Calculated properties

In the lab, Mo0.5W0.5Se2 (monolayer, P63/mmc) shows an optical gap of 1.63 eV (monolayer, 12 K, photoluminescence). Calculations on the neutral selenium vacancy (next to 3 W) in hexagonal WMoSe₄ (P6̄m2) (simulation box of 24 atoms) with HSE06@PBE yield a calculated maximum gap around the Fermi energy of 1.082 eV and a calculated highest occupied to lowest unoccupied eigenvalue gap of 1.082 eV.
With PW91, we obtain for a neutral N vacancy in LiSiNO (Pca21) (32-atom cell) a calculated maximum gap around the Fermi energy of 2.166 eV.
Measurements on Si3N4 (amorphous) find a band gap of 5.0 eV (298 K). With HSE06+D3(BJ), we obtain for willemite-II Si₃N₄ a calculated maximum gap around the Fermi energy of 5.534 eV and a calculated highest occupied to lowest unoccupied eigenvalue gap of 5.534 eV.
As measured, undoped CsMgCl3 (P63/mmc) has a band gap of 8.5 eV. With PBE+D3(BJ), we obtain for a neutral Cl vacancy in hexagonal CsMgCl3 (P63/mmc) (30-atom cell) a calculated maximum gap around the Fermi energy of 3.548 eV and a calculated highest occupied to lowest unoccupied eigenvalue gap of 0.747 eV.
With HSE06, we obtain for an atomically thin sheet of Sb₂Te₃ a calculated maximum gap around the Fermi energy of 1.076 eV and a calculated highest occupied to lowest unoccupied eigenvalue gap of 1.076 eV.
In experiments on MgO (rocksalt, Fm-3m), the band gap is 7.77 eV (300 K). Calculations on wurtzite MgO with r2SCAN yield a calculated maximum gap around the Fermi energy of 4.229 eV and a calculated highest occupied to lowest unoccupied eigenvalue gap of 4.229 eV.
When undoped SiO2 (phase not stated) is measured, the band gap is 9.0 eV (300 K). With HSE06@PBE, we obtain for the neutral silicon vacancy in cristobalite SiO₂ (P4₁2₁2) (simulation box of 24 atoms) a calculated maximum gap around the Fermi energy of 3.573 eV, a calculated highest occupied to lowest unoccupied eigenvalue gap of 2.469 eV, a total magnetic moment per cell of 4 μ_B and a maximum local spin moment of 0.571 μ_B.
With r2SCAN, we obtain for an atomically thin sheet of InGaSe₂ a calculated maximum gap around the Fermi energy of 1.971 eV and a calculated highest occupied to lowest unoccupied eigenvalue gap of 1.971 eV.
With PBE+D3(BJ), we obtain for a neutral tungsten antisite on the chromium site in trigonal WCrS₂Se₂ (P3m1) (simulation box of 24 atoms) a calculated maximum gap around the Fermi energy of 0.265 eV and a calculated highest occupied to lowest unoccupied eigenvalue gap of 0.265 eV.
Calculations on a neutral indium antisite on the aluminum site in tetragonal InAlSb₂ (P4̄m2) (simulation box of 32 atoms) with PBE+D3(BJ) yield a calculated maximum gap around the Fermi energy of 0.677 eV and a calculated highest occupied to lowest unoccupied eigenvalue gap of 0.677 eV.
Calculations on half-Heusler TiPtGe (F-43m) with revPBE yield a calculated maximum gap around the Fermi energy of 0.875 eV and a calculated highest occupied to lowest unoccupied eigenvalue gap of 0.875 eV.
Calculations on a neutral sulfur self-interstitial in trigonal Cd₂SSe (P3m1) (simulation box of 36 atoms) with optB88-vdW yield a calculated maximum gap around the Fermi energy of 0.628 eV and a calculated highest occupied to lowest unoccupied eigenvalue gap of 0.628 eV.